Q: What does HSEsol give for Rb2Be3TeSe3 (space group Cc)?
A: The average volume per atom is 23.8 Å3/atom.

Q: What does r²SCAN+U give for KTlCoWO6 (space group Imm2)?
A: The average volume per atom is 12.4 Å3/atom.

Q: What does DFT-r2SCAN give for La2Au7Sb3 (space group R32) (treated as non-magnetic)?
A: The average volume per atom is 23.3 Å3/atom.

Task: estimate the DFT-r2SCAN result for OsSbS (space group P2_1/c).
Answer: average volume per atom 18.7 Å3/atom

Q: What does r²SCAN+rVV10 give for Tl3AsS3 (space group R3m)?
A: The average volume per atom is 26.4 Å3/atom.
Experimentally, it has a volume of 26.41 Å³/atom (diffraction).

Q: What does DFT-r2SCAN give for BaAu3Al2 (space group P6/mmm) (treated as non-magnetic)?
A: The average volume per atom is 21.5 Å3/atom.

Q: What does r²SCAN+rVV10 give for CaCrCl6 (space group R3)?
A: The average volume per atom is 25.0 Å3/atom.

Task: estimate the r²SCAN+rVV10 result for CsRb3Cl4 (space group R-3m).
Answer: average volume per atom 36.6 Å3/atom

Task: estimate the DFT-PBE result for Zr5Ge2Te4 (space group R-3m).
Answer: average volume per atom 24.8 Å3/atom

Task: estimate the DFT-r2SCAN result for K3Rh5Te10 (space group Cm).
Answer: average volume per atom 30.9 Å3/atom

Q: What does DFT-PBE give for DyNiC2 (space group Amm2)?
A: The average volume per atom is 12.2 Å3/atom.
In experiments on it, the volume is 12.00 Å³/atom (diffraction).

Task: estimate the r²SCAN+rVV10 result for As2O3 (diarsenic trioxide) (space group Fdd2).
Answer: average volume per atom 15.9 Å3/atom
As measured, As2O3 (P21/c) has a volume of 16.56 Å³/atom (diffraction).

Q: What does DFT-PBE give for Li2O (space group P63mc)?
A: The average volume per atom is 8.6 Å3/atom.
In experiments on Li2O (Fm-3m), the volume is 8.18 Å³/atom (diffraction).

Q: What does r²SCAN+U give for AgMoO2F4 (space group P2/m)?
A: The average volume per atom is 16.7 Å3/atom.

Task: estimate the r²SCAN+rVV10 result for RbFe2As2 (space group I4/mmm).
Answer: average volume per atom 22.3 Å3/atom

Q: What does DFT-HSE06 give for Hg2SO4 (mercurous sulphate) (space group P2/c)?
A: The average volume per atom is 17.7 Å3/atom.
In experiments on it, the volume is 16.59 Å³/atom (295 K, diffraction).

Task: estimate the r²SCAN+U result for ScVO4 (space group Cmcm).
Answer: average volume per atom 13.0 Å3/atom
In the lab, ScVO4 (I41/amd) shows a volume of 11.72 Å³/atom (diffraction).

Q: What does DFT-PBEsol give for TmAg4Zn (space group Cmc21)?
A: The average volume per atom is 17.8 Å3/atom.

Task: estimate the r²SCAN+U result for CsNiPdF5 (space group Imma).
Answer: average volume per atom 16.1 Å3/atom

Task: estimate the r²SCAN0 result for vaterite calcium carbonate (C2 model).
Answer: average volume per atom 12.3 Å3/atom
In experiments on it, the volume is 12.37 Å³/atom (diffraction).

Q: What does DFT-r2SCAN give for Sr2FeP2 (space group Ibam)?
A: The average volume per atom is 24.6 Å3/atom.

Task: estimate the r²SCAN+U result for CoVSiO5 (space group Cc).
Answer: average volume per atom 11.2 Å3/atom

Q: What does DFT (LDA) give for Nb2Se3S (space group P3m1)?
A: The average volume per atom is 20.2 Å3/atom.

Q: What does DFT-HSE06 give for KCr2F6 (space group P2_1/c)?
A: The average volume per atom is 14.5 Å3/atom.

Q: What does DFT-PBE give for Ti3C (space group P-3m1)?
A: The average volume per atom is 14.4 Å3/atom.

Task: estimate the DFT-r2SCAN result for BaOs2O6 (space group Fm-3m).
Answer: average volume per atom 13.1 Å3/atom

Q: What does r²SCAN+rVV10 give for CuGaI4 (space group I-42m)?
A: The average volume per atom is 34.8 Å3/atom.
Experimentally, CuGaI4 (I-4) has a volume of 35.91 Å³/atom (diffraction).

Task: estimate the DFT-PBEsol result for La13Rh4Sb9Se4 (space group R3).
Answer: average volume per atom 29.0 Å3/atom

Task: estimate the DFT-r2SCAN result for RbFeAl2F9 (space group Cmmm).
Answer: average volume per atom 12.9 Å3/atom

Task: estimate the r²SCAN+rVV10 result for xenotime-type europium orthophosphate.
Answer: average volume per atom 12.5 Å3/atom
Measurements on EuPO4 (P21/c) find a volume of 11.73 Å³/atom (diffraction).

Q: What does DFT-PBE give for Sr2MnRu3Ge4 (space group C2)?
A: The average volume per atom is 20.7 Å3/atom.

Task: estimate the DFT-r2SCAN result for BeCN2 (space group R-3c).
Answer: average volume per atom 9.8 Å3/atom